| compound | symmetry | system | theory | result | experiment |
|---|---|---|---|---|---|
| Hf2Mo | Cmcm | uniaxially strained by +2% along [010] | DFT (PBEsol) | DOS within ~0.2 eV of EF 1.219 states/eV per atom; strain energy 3.070 meV per atom; uniaxial normal stress (compression negative) 2.328 GPa | - |
| Cd5SSe3Te | R3m | - | HSE06 hybrid DFT | DOS within ~0.2 eV of EF 0.092 states/eV per atom | - |
| Mn2FeSn | P4/mmm | - | DFT (PBEsol) | DOS within ~0.2 eV of EF 0.770 states/eV per atom; ⟨vF⟩ 2.279 10⁵ m/s; spin polarisation near the Fermi level 1.62 %; G_Hill 88.39 GPa; Young's modulus (Voigt–Reuss–Hill average) 225.6 GPa; C11 231.8 GPa | - |
| ZrIn2Zn | I4/mmm | - | TPSS | DOS within ~0.2 eV of EF 0.690 states/eV per atom; ⟨vF⟩ 4.724 10⁵ m/s | - |
| Nb3Ta2Mo2 | R-3m | - | DFT (PBEsol) | DOS within ~0.2 eV of EF 0.920 states/eV per atom; G_Hill 54.71 GPa; Young's modulus (Voigt–Reuss–Hill average) 151.3 GPa; C11 275.9 GPa; C12 188.5 GPa; C13 175.2 GPa | - |
| GaAl2P3 | Immm | lattice parameters set to GaAl2As3 values | SG4 | DOS within ~0.2 eV of EF 0.494 states/eV per atom | - |
| gamma′-Ni3Al | Pm-3m | under biaxial strain of +0.8% in the (001) plane | r2SCAN meta-GGA | DOS within ~0.2 eV of EF 0.561 states/eV per atom; ⟨vF⟩ 3.129 10⁵ m/s; spin polarisation near the Fermi level -62.69 %; maximum spin magnetic moment on a single atom 0.354 μB; strain energy 1.037 meV per atom; average in-plane stress (tensile positive) 1.809 GPa | unstrained Ni3Al (cubic Cu3Au type (L1_2), Pm-3m): ordered moment 0.075 μB (for Ni, magnetisation) |
| TaNbMn2 | P4/mmm | - | r2SCAN meta-GGA | DOS within ~0.2 eV of EF 0.271 states/eV per atom; ⟨vF⟩ 5.210 10⁵ m/s | - |
| CoAlSi | P2_1/m | - | HSE06 hybrid DFT | DOS within ~0.2 eV of EF 0.358 states/eV per atom | - |
| Sc3Bi2 | R-3m | - | HSE06 hybrid DFT | DOS within ~0.2 eV of EF 0.826 states/eV per atom | - |
| YFe2Ga2C | P4/mmm | under biaxial strain of +1.5% in the (001) plane | DFT (PBEsol) | DOS within ~0.2 eV of EF 0.703 states/eV per atom; strain energy 7.535 meV per atom; average in-plane stress (tensile positive) 5.776 GPa | - |
| Ti3MoC2N2 | P4mm | - | r2SCAN meta-GGA | DOS within ~0.2 eV of EF 0.420 states/eV per atom | - |